DFT results

In experiments on unstrained GaSb (zinc blende, F-43m), the highest zone-centre phonon is 225.6 cm⁻¹ (Raman scattering). At the SevenNet-0 (machine-learned potential) level, zinc-blende GaSb [F-43m] (+2% biaxial strain in the (001) plane) (remark: without LO-TO splitting) shows an ω_max(Γ) of 178 1/cm.